| formula | symmetry | case | theory | remark | result | experimental value |
|---|---|---|---|---|---|---|
| Ti4C3Bi | R-3m | - | r2SCAN | the magnetic order is undecided | total magnetic moment per atom 0.0 μB per atom | - |
| TaSbO4 | Pnna | - | HSE06 | - | calculated band gap 4.2 eV | TaSbO4 (Pna21): band gap = 3.7 eV (powder, diffuse reflectance) |
| K5(CN2)3 | Im-3m | - | r2SCAN | - | plasma energy (minimum over polarisation directions) 0.90 eV; middle principal plasma frequency normalised by the highest 1; α_sol (flat surface) 90 %; luminous transmittance in daylight (10 nm film) 99 %; −ε1/ε2 at 800 nm 0.00; R at 800 nm 4 % | - |
| olivine-type Mg2SiS4 | - | temperature: 300, mass of: Si, mass: 72.6 | Boltzmann equation in r2SCAN+rVV10, with Si's mass set to 72.6 | - | off-diagonal share of the phonon thermal conductivity at 300 K from r2SCAN Boltzmann transport with one atomic species assigned a different mass 7.93 %; 4-phonon to total scattering rate ratio τ_4ph⁻¹/τ_tot⁻¹ for heat-carrying modes with one element's mass rescaled (phonon BTE, r2SCAN, 300 K) 4.6 %; κ-weighted median phonon MFP at 300 K with mass substitution on one element (Boltzmann transport, r2SCAN meta-GGA) 42.1 nm; lattice thermal conductivity along the a axis at 300 K from the Boltzmann transport equation in r2SCAN with the atomic mass of one element changed 3.50 W/m-K; phonon thermal conductivity along the b axis at T = 300 K from r²SCAN Boltzmann transport calculations with the mass of one atomic species modified 4.81 W/m-K; phonon thermal conductivity in the c direction at 300 K from the BTE with r2SCAN force constants and one element assigned a different mass 6.62 W/m-K | - |
| Mo2NbO6 | P42/mnm | - | r2SCAN | - | enthalpy of formation -2.3 eV atom⁻¹ | - |
| (11-1) SnRh2La2 surface | C2/c | - | r2SCAN | - | surface formation energy 1.0 J/m² | - |
| SrMgVP2O8 | P-1 | - | r2SCAN+U | without scattering by spins | BTE-calculated LTC along the a axis at 300 K using r2SCAN+U 3.03 W/m-K; κ_lat,b (300 K, BTE, r²SCAN+U) 2.25 W/m-K; r²SCAN+U Boltzmann transport lattice thermal conductivity κ_lat along [001] at 300 K 2.43 W/m-K; lattice thermal conductivity along the most conductive direction at 300 K (BTE, r2SCAN+U) 3.19 W/m-K; average lattice thermal conductivity of the isotopically pure crystal at 300 K (BTE, r2SCAN+U) 2.60 W/m-K | - |
| YLiTe2 | R-3m | - | DD-r2SCANH with spin-orbit coupling | - | calculated band gap 1.7 eV | - |
| Ga4Ag4Ca3 | Immm | without spin polarization | r2SCAN | - | volume per atom 21 Å3/atom | - |
| (130) Sc4O5 surface | I4/m | - | r2SCAN | - | electron work function 2.2 eV | - |
| AlZn2Ti5 | P4/mmm | - | r2SCAN | - | mass density 5.11 g/cm3; energy above the convex hull of competing phases 31 meV per atom; cohesion energy 3.99 eV atom⁻¹; Fermi-level density of states 0.55 per eV per atom | - |
| ordered BaHf0.5Ti0.5O3 | P4mm | - | HSE06 | - | volume per atom 14 Å3/atom | - |